Simulation summary

Q: What does TM give for Ag3SO4F in No. 215 (-3% strain along [110], no Poisson relaxation)?
A: The E_strain is 4.542 meV atom⁻¹ and the uniaxial stress σ (positive in tension) is -3.110 GPa.

Task: estimate the r2SCAN+SOC result for YLu3Sb2Se2 in No. 8.
Answer: average volume per atom 25.4 Å3/atom

Q: What does HSE give for Cr2ZnB in P63/mmc (remark: without LO-TO splitting)?
A: The highest phonon wavenumber at q = 0 (without LO–TO splitting) is 756 1/cm.

Task: estimate the r²SCAN result for LuScAs2O8 in No. 119.
Answer: low-frequency dielectric constant 11.6

Q: What does MACE-MPA-0 (machine-learned potential) give for Y2SnS4 in C2/m?
A: The formation energy is -1.57 eV per atom.

Q: What does PET-OMAD-S (machine-learned potential) give for TiIrGe in No. 194?
A: The elastic stiffness c44 is 15.95 GPa, the Poisson's ratio νH in the Hill approximation is 0.405, the vL (polycrystal) is 4.534 km s⁻¹, the transverse wave speed cT in a polycrystalline solid is 1.815 km s⁻¹ and the Debye temperature derived from elastic moduli is 250.7 K.
In the lab, TiIrGe (Pnma) shows a Debye temperature of 399 K (polycrystal, calorimetric, T^3 term of low-temperature specific heat).

Q: What does PET-OMat-S (machine-learned potential) give for lithium peroxide in No. 189?
A: The average volume per atom is 8.4 Å3/atom.
When LiO (P63/mmc) is measured, the volume is 8.47 Å³/atom (diffraction).

Q: What does r²SCAN give for CsAgTe in P-6m2?
A: The calculated bandgap is 0.87 eV.

Task: estimate the GGA-PBEsol result for ScAg5 in No. 216.
Answer: average volume per atom 18.1 Å3/atom

Task: estimate the GGA-PBEsol result for Ta2NbMoP4 in No. 25.
Answer: formation energy -0.98 eV per atom

Q: What does HISS give for pyrite-type tin dioxide ([110]–[001] shear strain: +2.25%) (remark: without LO-TO splitting)?
A: The highest phonon wavenumber at q = 0 (without LO–TO splitting) is 705 1/cm.
Experiment gives unstrained SnO2 (rutile, P42/mnm) a highest zone-centre phonon of 776 cm⁻¹ (B2g Raman).

Task: estimate the GGA-PBEsol result for La2AgAuIn2Ga4 in No. 5 (remark: without LO-TO splitting).
Answer: highest phonon wavenumber at q = 0 (without LO–TO splitting) 233 1/cm

Task: estimate the r2SCAN+D3(BJ) result for NbWSSe3 in No. 156 (biaxially strained by -0.8% in the (0001) plane).
Answer: unit cell dimension a 3.321 Å, c lattice constant 12.78 Å, density 7.425 g/cm^3, ⟨dNN⟩ 2.514 Å, shortest Nb–X distance (X in the first shell) 2.452 Å and distance from Nb to its farthest first-shell neighbor 2.583 Å

Task: estimate the HSE result for Hf2Ti2Al3 in No. 191.
Answer: frequency of the lowest Γ-point optical mode (negative values denote imaginary frequencies) 116.4 1/cm

Task: estimate the LDA result for Ca2AgIn in No. 225.
Answer: average volume per atom 24.4 Å3/atom

Q: What does AM05 give for NbMoN in P4/nmm?
A: The average volume per atom is 12.1 Å3/atom.

Q: What does GGA-PBEsol give for MgTi2Pt2 in Immm?
A: The near-Fermi-level density of states (DOS, window half-width ≈ 0.2 eV) is 0.897 states/eV per atom, the spin polarisation in the vicinity of the Fermi level is 38.27 %, the polycrystalline shear modulus in the Voigt-Reuss-Hill approximation is 46.83 GPa, the E_VRH is 127.5 GPa, the largest atomic spin magnetic moment is 0.320 μ_B and the direction-averaged ωp is 3.364 eV.

Task: estimate the PET-OMat-S (machine-learned potential) result for nickel trialuminide in No. 47.
Answer: average volume per atom 14.1 Å3/atom

Q: What does HSE give for NbNi6Sn in No. 123?
A: The bulk modulus B0 is 201 GPa.

Task: estimate the HSE result for In4NAs2Bi in No. 156.
Answer: calculated bandgap 0.00 eV

Task: estimate the HSE result for B5N4P in No. 82.
Answer: calculated minimum direct band gap 4.902 eV

Q: What does HSE give for TaSiP in No. 129?
A: The average volume per atom is 15.0 Å3/atom.

Q: What does r²SCAN give for MgCuO2 in No. 67 (+3% strain along [010], no Poisson relaxation) (remark: without LO-TO splitting)?
A: The highest phonon wavenumber at q = 0 (without LO–TO splitting) is 523 1/cm.

Task: estimate the GGA-PBEsol result for CuAl2-type Ta2Ni in No. 140 (biaxially strained by +1% in the (100) plane).
Answer: near-Fermi-level density of states (DOS, window half-width ≈ 0.2 eV) 0.987 states/eV per atom, E_strain 3.180 meV atom⁻¹ and mean biaxial stress (tension positive) 3.319 GPa